With r²SCAN, we obtain for ordered CdSe0.4Te0.6 (#160) (remark: without LO-TO splitting) a highest zone-center phonon of 187 cm⁻¹.
With MACE-MPA-0 (machine-learned potential), we obtain for Co4Si (#87) (uniaxial [001] strain of -1%) a lowest optical phonon at the zone centre (negative if imaginary) of 169.0 cm⁻¹.
Calculations on In4AsBi3 (#160) with r2SCAN+SOC yield a density of states within about 0.2 eV of the Fermi level of 0.071 states/eV per atom.
With PBEsol+DMFT, we obtain for Al2CoMn2Fe (#139) a calculated band gap of 0.00 eV.
With rVV10, we obtain for Ti2PtS3Se3 (#156) an elastic constant C33 of 37.49 GPa, an elastic constant C44 of 13.93 GPa and a Poisson's ratio (Hill average) of 0.254.
Calculations on AlTa2Zr3 (#65) with MS-PBEl yield a formation energy of -0.03 eV per atom.
Calculations on K2PdF3Cl (Amm2) with HSE yield a calculated smallest direct gap of 3.562 eV and a hole mass (harmonic mean over directions) of 1.839 m_e.
Calculations on VWC (#164) with PET-MAD-S 1.6 (machine-learned potential) yield a lowest optical phonon at the zone centre (negative if imaginary) of 61.28 cm⁻¹.
Calculations on NiPtCo2 (#139) with HSE yield a density of states within about 0.2 eV of the Fermi level of 0.441 states/eV per atom, a spin polarisation near the Fermi level of -54.00 %, an elastic constant C11 of 169.4 GPa, an elastic constant C12 of 141.4 GPa, an elastic constant C13 of 110.3 GPa and an elastic constant C33 of 220.1 GPa.
With AM05, we obtain for GaW2Ti (#123) a density of states within about 0.2 eV of the Fermi level of 0.519 states/eV per atom and a mean Fermi velocity of 4.934 10⁵ m/s.
With r²SCAN, we obtain for In2K3Cl5 (#139) an electron effective mass of 0.40 electron masses.
Calculations on ZrW (Fd-3m) with PET-OMAD-S (machine-learned potential) yield a volume of 17.9 Å³ per atom.
Calculations on AuPtRuV (#47) with r²SCAN (remark: doubtful) yield a magnetic moment of 0.07 μB per atom.
Calculations on NiSi2 (Fm-3m) (+2.25% biaxial strain in the (110) plane) with optPBE-vdW (remark: without LO-TO splitting) yield a highest zone-center phonon of 305 cm⁻¹.
Calculations on AlHfS (#129) with r2SCAN-L (remark: doubtful: it includes the strain energy of another functional's geometry) yield a formation energy of -1.01 eV per atom.
Calculations on Ca3MgSr2Ba6 (#44) (uniaxial [100] strain of +0.75%) with GGA-PBEsol yield a lowest optical phonon at the zone centre (negative if imaginary) of 23.36 cm⁻¹.
Calculations on aluminum monotelluride (#225) (uniaxial [001] strain of -1.5%) with vdW-DF-C09 yield a volume of 24.9 Å³ per atom.
With GGA-PBEsol, we obtain for HgBaAsH (#129) (-1.5% biaxial strain parallel to (001)) (remark: doubtful) a lattice constant c of 8.683 Å.
Calculations on Zn2SrF6 (#162) (uniaxial [1-100] strain of -1%) with HSE yield a calculated band gap of 7.14 eV.
With r2SCAN+SOC, we obtain for Pd6ZrSb (#123) a formation energy of -0.59 eV per atom.
With r2SCAN+rVV10, we obtain for PtFrH (#63) a volume of 26.3 Å³ per atom.
Calculations on La4O2Te3S (#8) with GGA-PBEsol yield a hole mass (harmonic mean over directions) of 0.443 m_e, a shear modulus (Hill average) of 21.81 GPa, a Young's modulus (Hill average) of 58.96 GPa, a highest zone-centre vibration of the computed cell of 417.8 cm⁻¹, an energy of mixing from La2OS2 and La2OTe2 in the Ibam structure of 39.18 meV/atom and a Poisson's ratio (Hill average) of 0.351.
With r2SCAN+SOC, we obtain for Mo5W (#65) a volume of 15.7 Å³ per atom.
Calculations on β-silicon nitride (uniaxial [0001] strain of -1%) with GGA-PBEsol (remark: without LO-TO splitting) yield a highest zone-center phonon of 1050 cm⁻¹. Measurements on unstrained Si3N4 (P63/m) find a highest zone-centre phonon of 1047 cm⁻¹ (Raman).
Calculations on BaLaAu2Sn2 (P-3m1) (+0.5% uniaxial strain along [0001]) with r²SCAN yield a density of states within about 0.2 eV of the Fermi level of 0.613 states/eV per atom, an energy relative to the unstrained cell of 0.158 meV/atom and a uniaxial stress, positive in tension of 0.191 GPa.
Calculations on ordered Hf0.5Zr0.5RuBi (#115) with PET-OMAD-S (machine-learned potential) yield a lowest optical phonon at the zone centre (negative if imaginary) of 67.46 cm⁻¹.
With GGA-PBEsol, we obtain for CdHgTeSe (Cm) a bulk modulus of 46 GPa.
With AM05, we obtain for ordered Cs0.75Rb0.25AsH (#1) (P = 3 GPa) a calculated band gap of 0.37 eV.
Calculations on ordered Cd0.2Zn0.8S0.6Se0.4 (#160) with r²SCAN (remark: doubtful) yield a mean lattice thermal conductivity at 300 K of 6.362 W/(m K), a lattice thermal conductivity along the c axis at 300 K of 4.211 W/(m K) and a mean lattice thermal conductivity at 300 K with a single isotope of each element of 6.577 W/(m K).
With MACE-MPA-0 (machine-learned potential), we obtain for InAuSb2 (#99) (remark: doubtful: it relaxed to a cell whose proportions differ from the given one's by over 8%) a volume of 24.7 Å³ per atom.
Calculations on Ag10InSn (C2/m) (-3% biaxial strain in the (001) plane) with PET-OMat-S (machine-learned potential) yield a volume of 18.5 Å³ per atom.
With WC, we obtain for AlInPdBa (#160) a density of states within about 0.2 eV of the Fermi level of 0.853 states/eV per atom and a mean Fermi velocity of 3.772 10⁵ m/s.